{"formula": "MgZn5O6", "sg": "P3m1", "case": "+1% uniaxial strain along [1-100]", "xc": "r²SCAN", "mean transverse strain ε_trans [%]": -0.329}
{"formula": "Ti2VC3", "sg": "Immm", "xc": "GGA-PBEsol", "ΔHf [eV atom⁻¹]": -0.79}
{"formula": "rock salt thorium monocarbide", "xc": "MS2", "density of electronic states g(E) within roughly 0.2 eV on either side of the Fermi level [states/eV per atom]": 0.472, "mean Fermi velocity ⟨vF⟩ [10⁵ m/s]": 4.332}
{"formula": "CdSnS2", "sg": "P-6m2", "xc": "r2SCAN+rVV10", "calculated lowest direct band-gap energy E_dir [eV]": 0.686}
{"formula": "NbVN2", "sg": "P-62m", "xc": "GGA-PBEsol", "volume [A^3/atom]": 9.6}
{"formula": "2H-WSSe", "sg": "P6_3mc", "xc": "PBE+D3(BJ)", "volume [A^3/atom]": 18.6}
{"formula": "TaTiO4", "sg": "Cmmm", "case": "-1.5% biaxial strain in the (100) plane", "xc": "GGA-PBE", "d_max from Ta to its first coordination shell [Å]": 2.017, "perpendicular strain ε⊥ along the (100) normal [%]": 0.562}
{"formula": "SiSn", "sg": "R3m", "case": "-2.25% uniaxial strain along [11-20]", "xc": "MACE-MPA-0 (machine-learned potential)", "volume [A^3/atom]": 27.2}
{"formula": "Sn2GeSiO8", "sg": "Cmmm", "case": "-2.4% uniaxial strain along [001]", "xc": "GGA-PBEsol", "calculated band gap [eV]": 1.54}
{"formula": "In5AlPSb5", "sg": "Cm", "case": "+1% uniaxial strain along [100]", "xc": "MACE-MPA-0 (machine-learned potential)", "strain-induced change in total energy [meV atom⁻¹]": 0.344, "uniaxial tensile stress (negative in compression) [GPa]": 0.339}
{"formula": "Mn2Ni4HgGe", "sg": "R-3m", "xc": "r²SCAN", "remark": "doubtful: it includes the strain energy of another functional's geometry", "ΔHf [eV atom⁻¹]": -0.15}
{"formula": "ceria (CeO2)", "case": "+1% biaxial strain in the (001) plane", "xc": "GGA-PBEsol", "crystal density [g/cc]": 7.169, "mean distance to the closest neighbouring atom [Å]": 2.348, "minimum distance from O to its nearest neighbors [Å]": 2.348, "d_max from O to its first coordination shell [Å]": 2.348, "perpendicular strain ε⊥ along the (001) normal [%]": -0.601, "lab value": "unstrained CeO2 (Fm-3m): density = 7.13 g/cm³ (298 K)"}
{"formula": "rock salt barium telluride", "sg": "Fm-3m", "case": "+2.4% uniaxial strain along [001]", "xc": "r²SCAN", "strain-induced change in total energy [meV atom⁻¹]": 5.059, "uniaxial tensile stress (negative in compression) [GPa]": 1.453}
{"formula": "ScVSi2", "sg": "Pmc2_1", "case": "+4.5% uniaxial strain along [001], other dimensions held", "xc": "GGA-PBEsol", "mean distance to the closest neighbouring atom [Å]": 2.503, "minimum distance from V to its nearest neighbors [Å]": 2.628, "d_max from V to its first coordination shell [Å]": 2.795}
{"formula": "Tl3AsSe2S", "sg": "Cm", "case": "at 8 GPa", "xc": "PBE+D3(BJ)", "volume [A^3/atom]": 23.2}
{"formula": "In2NiAg", "sg": "F-43m", "xc": "r²SCAN", "volume [A^3/atom]": 17.9}
{"formula": "trigonal tellurium", "sg": "P3_121", "xc": "PBEsol+D4", "volume [A^3/atom]": 30.9, "lab value": "volume = 33.77 Å³/atom (diffraction)"}
{"formula": "AsSbSeTe2", "sg": "P21/m", "xc": "PET-OMAD-S+D3(BJ) (machine-learned potential)", "wavenumber of the lowest-lying optical phonon at the Brillouin zone centre (negative if imaginary) [cm⁻¹]": 53.55}
{"formula": "Hf3MoTi2N6", "sg": "C2/m", "xc": "GGA-PBEsol", "volume [A^3/atom]": 10.5}
{"formula": "Sn2GeSi", "sg": "P-4m2", "xc": "GGA-PBEsol", "unit-cell edge length a [Å]": 4.285, "unit cell dimension c [Å]": 6.042, "crystal density [g/cc]": 5.062, "mean distance to the closest neighbouring atom [Å]": 2.614, "minimum distance from Sn to its nearest neighbors [Å]": 2.606, "d_max from Sn to its first coordination shell [Å]": 2.637}
{"formula": "zinc silicon nitride", "sg": "R3m", "xc": "GGA-PBEsol", "remark": "doubtful", "static dielectric constant ε0": 10.9}
{"formula": "anatase (titanium dioxide)", "case": "-0.75% biaxial strain in the (001) plane", "xc": "GGA-PBEsol", "strain-induced change in total energy [meV atom⁻¹]": 1.159, "mean in-plane stress σ∥ (positive = tensile) [GPa]": -2.081}
{"formula": "Al4B3P7", "sg": "Cm", "xc": "PET-OMat-S+D3(BJ) (machine-learned potential)", "wavenumber of the lowest-lying optical phonon at the Brillouin zone centre (negative if imaginary) [cm⁻¹]": 104.2}
{"formula": "CuSO4", "sg": "F-43m", "xc": "GGA-PBE", "remark": "without LO-TO splitting", "highest-frequency Γ mode without LO–TO splitting [cm⁻¹]": 1021, "lab value": "CuSO4 (Pnma): highest zone-centre phonon = 1195 cm⁻¹ (powder, Raman)"}
{"formula": "germanium monosulfide", "sg": "Cmcm", "xc": "r2SCAN+rVV10", "remark": "doubtful: it includes the strain energy of another functional's geometry", "ΔHf [eV atom⁻¹]": -0.26, "lab value": "GeS (orthorhombic, Pnma): formation enthalpy = -69 kJ/mol"}
{"formula": "In2AsSb", "sg": "P3m1", "xc": "SevenNet-0 (machine-learned potential)", "remark": "without LO-TO splitting", "highest-frequency Γ mode without LO–TO splitting [cm⁻¹]": 181}
{"formula": "Hf3TiS8", "case": "isolated sheet, +2% biaxial strain in its plane", "xc": "r²SCAN", "strain-induced change in total energy [meV atom⁻¹]": 9.253, "mean in-plane 2D stress (positive = tensile) [N/m]": 1.904}
{"formula": "MgZnO2", "sg": "Pmn2_1", "case": "+1.6% biaxial strain in the (001) plane", "xc": "PET-OMat-S (machine-learned potential)", "volume [A^3/atom]": 12.5}
{"formula": "MnRuP", "sg": "Pnma", "xc": "GGA-PBE", "maximum spin magnetic moment on a single atom [μB]": 3.230}
{"formula": "BeGa2O4", "sg": "P21/m", "case": "+1.2% biaxial strain in the (001) plane", "xc": "HSE06@PBE", "calculated band gap [eV]": 4.29}
{"formula": "B2 AuZn", "case": "+3% shear strain between [001] and [110]", "xc": "GGA-PBE", "wavenumber of the lowest-lying optical phonon at the Brillouin zone centre (negative if imaginary) [cm⁻¹]": 115.5}
{"formula": "Mg4TeSe3", "sg": "P-43m", "xc": "GGA-PBEsol", "volume [A^3/atom]": 27.8}